According to DFT-HSE06, the rubidium copper zirconium chloride RbCu2ZrCl8 (space group P-1) has a calculated smallest direct gap of 1.06 eV. According to DFT-HSE06, the rubidium cobalt plutonium sulfide RbCoPu2S4 (space group Cmcm) has a calculated smallest direct gap of 0.70 eV. At the r2SCAN+U level, the potassium thallium plutonium chloride KTl2PuCl6 (space group P2_1/c) shows a calculated smallest direct gap of 2.07 eV and a calculated E_gap with SO coupling of 1.83 eV. According to DFT-HSE06, TiP2Se6 (space group Fdd2) has a calculated smallest direct gap of 1.95 eV and a calculated E_gap with SO coupling of 1.91 eV. At the r2SCAN+rVV10 level, the cesium strontium copper bromide CsSrCuBr4 (space group P2_1/m) shows a calculated smallest direct gap of 2.97 eV. At the DFT-HSE06 level, the holmium manganese oxide HoMn2O5 (space group Pbam) (remark: 4f levels left out) shows a calculated smallest direct gap of 3.11 eV. At the DFT-HSE06 level, Li3OsH7 (space group Cm) shows a calculated smallest direct gap of 4.48 eV, a calculated E_gap with SO coupling of 4.29 eV and a calculated smallest same-k valence-to-conduction gap with SOC of 4.29 eV. At the DFT-HSE06 level, the calcium cerium plutonium nitride Ca3CePu2N6 (space group C2/m) shows a calculated smallest direct gap of 1.34 eV. According to DFT-HSE06, TlZnMoF6 (space group Imma) has a calculated smallest direct gap of 3.27 eV. According to DFT-HSE06, the potassium sodium silver antimonide KNaAgSb (space group P2_1/m) has a calculated smallest direct gap of 1.68 eV, a calculated E_gap with SO coupling of 1.27 eV and a calculated smallest same-k valence-to-conduction gap with SOC of 1.52 eV. According to r2SCAN+rVV10, K2BaSrBr6 (space group P21/c) has a calculated smallest direct gap of 5.10 eV. At the DFT-HSE06 level, Na2IrH2F8 (space group C2/m) shows a calculated smallest direct gap of 2.36 eV. At the DFT-HSE06 level, C6H12CaO12S2 (space group P-1) shows a calculated smallest direct gap of 5.15 eV and a calculated E_gap with SO coupling of 5.11 eV. According to DFT-HSE06, the cesium cerium chromium oxide CsCeCrO4 (space group Imma) has a calculated smallest direct gap of 2.43 eV. According to DFT-HSE06, Rb2NpW3O12 (space group R-3m) has a calculated smallest direct gap of 2.36 eV. At the r2SCAN+U level, the manganese fluoride MnF3 (space group P4_2/mnm) shows a calculated smallest direct gap of 1.43 eV. At the DFT-HSE06 level, KNb3O8 (space group Pmmn) shows a calculated smallest direct gap of 4.34 eV and a calculated E_gap with SO coupling of 4.11 eV. In the lab, KNb3O8 (Cmcm) shows a band gap of 3.7 eV (powder). According to DFT-HSE06, Zn2VO4(OH) (space group Pnma) has a calculated smallest direct gap of 4.36 eV and a calculated E_gap with SO coupling of 4.36 eV. At the DFT-HSE06 level, the potassium silver magnesium bromide KAgMgBr4 (space group P2_1/m) shows a calculated smallest direct gap of 4.24 eV and a calculated E_gap with SO coupling of 4.18 eV. According to DFT-r2SCAN, the palladium iridium vanadium oxide PdIrVO6 (space group P-31c) has a calculated smallest direct gap of 0.30 eV and a calculated E_gap with SO coupling of 0.07 eV. At the DFT-r2SCAN level, Tl2OsCl2F4 (space group C2/m) shows a calculated smallest direct gap of 0.66 eV and a calculated E_gap with SO coupling of 0.50 eV. According to DFT-HSE06, the magnesium cobalt chloride Mg2CoCl6 (space group P-31m) has a calculated smallest direct gap of 4.54 eV. According to DFT-HSE06, Bi3VO7 (space group P-1) has a calculated smallest direct gap of 3.84 eV, a calculated E_gap with SO coupling of 3.62 eV and a calculated smallest same-k valence-to-conduction gap with SOC of 3.65 eV. At the DFT-HSE06 level, LaAuTeS (space group R-3m) shows a calculated smallest direct gap of 0.29 eV, a calculated E_gap with SO coupling of 0.06 eV and a calculated smallest same-k valence-to-conduction gap with SOC of 0.14 eV. According to DFT-HSE06, Gd2SiO4(CO3) (space group P-1) has a calculated smallest direct gap of 6.81 eV. According to DFT-HSE06, Ba(SH)2 (space group Pnma) has a calculated smallest direct gap of 4.57 eV and a calculated E_gap with SO coupling of 4.46 eV. At the DFT-HSE06 level, ordered NbTe0.5S1.5 (space group Pm) shows a calculated smallest direct gap of 0.60 eV. According to DFT-HSE06, CeSc3S6 (space group P21/m) has a calculated smallest direct gap of 1.39 eV. At the DFT-HSE06 level, C8H10N16O5 (space group C2/c) shows a calculated smallest direct gap of 3.11 eV and a calculated E_gap with SO coupling of 3.08 eV. At the DFT-HSE06 level, Rb2HgTe (space group Fm-3m) shows a calculated smallest direct gap of 2.63 eV, a calculated E_gap with SO coupling of 2.28 eV and a calculated smallest same-k valence-to-conduction gap with SOC of 2.28 eV. According to DFT-HSE06, NaScVBr6 (space group P-31c) has a calculated smallest direct gap of 3.23 eV. According to DFT-HSE06, KNaMoO2F4 (space group P4/nmm) has a calculated smallest direct gap of 3.35 eV and a calculated E_gap with SO coupling of 3.35 eV.